First-principles data

| Compound | Symmetry | System | expt. | Theory | Result |
|---|---|---|---|---|---|
| InAlPAs | Pmm2 | - | - | GW (G₀W₀@PBE) | calculated bandgap 1.67 eV |
| HfZrV2O8 | P422 | - | - | GGA-PBEsol | atomic volume 10.2 Å^3/atom |
| spinel silicon nitride | - | under biaxial strain of +1.5% in the (111) plane | unstrained Si3N4 (P63/m): volume 10.42 Å³/atom (diffraction) | GFN1-xTB (tight binding) | atomic volume 9.2 Å^3/atom |
| SrNiGe2 | Cmcm | under biaxial strain of +2.4% in the (010) plane | - | EV93 | calculated bandgap 0.00 eV |
| Nb2Pd4InGa | Pmmm | sheared by +2.25% between the [001] and [100] axes | - | SevenNet-l3i5 (machine-learned potential) | E_strained − E_unstrained 1.010 meV atom⁻¹; shear stress component 0.857 GPa |
| Kr | R-3m | - | - | MVS | median photon energy of the optical transitions 14.64 eV |
| C4H11NO2 | P21/c | at 3 GPa | C4H11NO2 (P21/c) at ambient pressure: volume 7.95 Å³/atom (200 K, diffraction) | HSE06+D3(BJ) | atomic volume 6.5 Å^3/atom |
| C6H16Al2Cl4N2 | P-1 | - | - | DSH | calculated bandgap 9.33 eV |
| HfZrTiN3 | Cm | - | - | r²SCAN | calculated bandgap 0.00 eV |
| BaSn2Te3 | P-3m1 | P-3m1 order with 33% unlike pairs | - | HSE | atomic volume 35.9 Å^3/atom |
| In5Sn2 | C2/m | - | - | PET-OMAD-S (machine-learned potential) | atomic volume 25.9 Å^3/atom |
| MgZnMo2O8 | P2 | sheared by +1.5% between the [010] and [001] axes | - | GGA-PBEsol | CBM effective mass 1.41 mₑ |